How well do first-principles methods describe Na4Sn3F10 (C2/c)?

### Volume
| source | value | notes |
|---|---|---|
| measured | 18.19 Å³/atom | diffraction |
| r2SCAN | 17.2 Å³/atom | calculated |

### Density
| source | value | notes |
|---|---|---|
| measured | 3.42 g/cm³ | single crystal, X-ray diffraction |
| r2SCAN | 3.62 g/cm³ | calculated |